First-principles data

- cubic perovskite cesium calcium chloride: r²SCANh atomic volume 32 A^3/atom
- bowieite (rhodium(III) sulfide): revTPSS atomic volume 16 A^3/atom [observed: volume = 15.54 Å³/atom (diffraction)]
- chiolite Na₅Al₃F₁₄: revTPSS atomic volume 12 A^3/atom [observed: volume = 11.63 Å³/atom (diffraction)]
- pyrochlore yttrium dititanate: r²SCAN+D3 atomic volume 12 A^3/atom [observed: volume = 11.70 Å³/atom (293 K, diffraction)]
- CeB₄ (cerium tetraboride) (P4/mbm, No. 127): revPBE+D3 atomic volume 10 A^3/atom [observed: volume = 10.64 Å³/atom (diffraction)]
- alpha-strontium aluminate: MS2 atomic volume 14 A^3/atom [observed: volume = 13.71 Å³/atom (diffraction)]
- RbCu2VS4 (Ama2): PBE+D3 atomic volume 22 A^3/atom [observed: volume = 22.71 Å³/atom (293 K, diffraction)]
- smithsonite (zinc carbonate) (R-3c, No. 167): HSE06+D3 atomic volume 9 A^3/atom [observed: volume = 9.39 Å³/atom (diffraction)]